First-principles data

With GGA-PBEsol, we obtain for rhombohedral perovskite barium titanate (under -3% of biaxial strain in the (0001) plane) a unit-cell parameter a of 5.488 Å and a lattice parameter c of 7.006 Å. In the lab, unstrained BaTiO3 (R3m) shows a = 5.656, c = 6.953 Å (diffraction).
With PET-OMat-S (machine-learned potential), we obtain for Ge2BiSb3Te8 (No. 8) a cell volume per atom of 35 Å^3/atom.
Calculations on the As_{Si} defect in C40 niobium disilicide (No. 181) (16.7% As) with GGA-PBEsol yield a mean density of states in a window of roughly ±0.4 eV centred on E_F of 0.310 states/eV per atom.
With GGA-PBE, we obtain for the Pb_{Ta} defect in Ta2VTi2C5 (No. 166) (16.7% Pb) a mean density of states in a window of roughly ±0.4 eV centred on E_F of 0.343 states/eV per atom.